First-principles data

compound & space group & system & functional & remark & CBM depth below vacuum [eV] & experiment \\
\hline
NaCl-type silver chloride & - & (001) slab, thickness t = 16.3 Å & PW91 & - & 4.34 & AgCl (Fm-3m): electron affinity 3 eV \\
antimony trisulfide & Pnma & two-dimensional (2D) nanosheet, 2-layer stack & r²SCAN+D3(BJ) & - & 4.07 & - \\
InGaNAs & R3m & (112̄0) slab, thickness t = 3.6 Å & DFT-PBEsol & - & 3.95 & - \\
aluminum nitride & F4̄3m & (110) slab, thickness t = 9.3 Å & HSE06@PBE & - & 2.65 & AlN (P63mc): electron affinity 1.9 eV \\
Ruddlesden-Popper Ba2SnO4 & I4/mmm & (001) surface, 6.6 Å film & DFT-PBEsol & - & 1.32 & - \\
CdHfO3 & R3c & (11-20) surface, 8.3 Å film & r²SCANh & - & 3.49 & - \\
HfO2 & P42/nmc & (101) surface, 11.9 Å film & DFT-PBE & - & 2.48 & HfO2 (phase not stated): electron affinity 2.5 eV \\
ilmenite lithium niobate & - & (0001) slab, thickness t = 14.2 Å & DFT-PBEsol & - & 2.76 & LiNbO3 (R3c): electron affinity 1.5 eV \\
TiO2 & Pnma & (001) surface, 13.5 Å film & DFT-r2SCAN & - & 3.83 & TiO2 (phase not stated): electron affinity 4.1 eV (from conduction band minimum versus vacuum) \\
magnesium fluoride & Pa3̄ & (001) slab, thickness t = 9.9 Å & DFT-PBEsol & - & 2.68 & - \\
InGaS2 & R3m & sheet, 2 layers & PBE+D3(BJ) & doubtful & 4.25 & - \\
Ga2AlSbAs2 & I-4m2 & (100) surface, 8.2 Å film & HSE06@PBE & - & 3.71 & - \\
tin monoxide & Pmn2₁ & two-dimensional (2D) nanosheet, 2-layer stack & rVV10 & - & 3.29 & SnO (P4/nmm): electron affinity 3.8 eV (printed film about 4 nm thick, UPS) \\
LiPO2H2 & C2/m & sheet, 2 layers & DFT (LDA) & - & 1.29 & - \\
bismuth telluride & R3̄m & two-dimensional (2D) nanosheet, 1L & DFT (LDA) & - & 4.56 & Bi2Te3 (R-3m): electron affinity 5.2 eV \\
GeSi₃ & R3m & (112̄0) slab, H-capped slab of thickness 11.6 Å & DFT-PBEsol & - & 3.71 & - \\
Sn₂GeSSe₅ & Cm & two-dimensional (2D) nanosheet, 3-layer stack & HSE06@PBE & doubtful & 5.38 & - \\
TlAlPAs & P3m1 & (11-20) surface, 8.2 Å film & DFT-PBE & - & 4.10 & - \\
wurtzite cadmium sulfide & - & (112̄0) slab, thickness t = 6.2 Å & HSE06@PBE & - & 3.76 & CdS (P63mc): electron affinity 4.8 eV (single crystal, photoemission) \\
magnesium silicon nitride & R3̄m & (112̄0) slab, thickness t = 5.7 Å & DFT-r2SCAN & - & 2.10 & - \\
RuGeS & Pmn21 & (100) surface, 5.9 Å film & DFT-r2SCAN & - & 4.46 & - \\
wurtzite CuCl & P63mc & (11-20) surface, 5.7 Å film & PBE+D3(BJ) & - & 2.84 & - \\
AgAlCl4 & C2/m & sheet, 2 layers & HSE06@PBE & - & 3.02 & - \\
rock-salt scandium nitride & Fm3̄m & (110) slab, thickness t = 6.4 Å & DFT-PBE & - & 2.52 & - \\
AlBN2 & P3m1 & (11-20) surface, 8.6 Å film & r²SCAN+rVV10 & - & 2.21 & - \\
HfSSe & - & neutral Hf-site vacancy in a sheet, 36 atoms per supercell & DFT (LDA) & - & 6.29 & - \\
pyrite-type CdS2 & Pa-3 & (001) surface, 9.4 Å film & PBE+rVV10L & - & 3.88 & - \\
SiGe & Ama2 & (010) slab, H-capped slab of thickness 5.5 Å & PBE0@PBE & - & 2.66 & - \\
InGaSe₂ & P3̄m1 & two-dimensional (2D) nanosheet, 2-layer stack & PBE+D3(BJ) & - & 4.61 & - \\
2H beta-gallium selenide & - & two-dimensional (2D) nanosheet, 2-layer stack & PBE+D3(BJ) & - & 3.95 & GaSe (phase not stated): electron affinity 3.35 eV \\
HgZn₂Te₃ & P3m1 & (112̄0) slab, thickness t = 6.6 Å & DFT (LDA) & - & 3.78 & - \\
silicon nitride & - & (0001)-oriented film, thickness ~7 Å, As replacing the outermost N atoms & DFT-PBEsol & - & 4.18 & - \\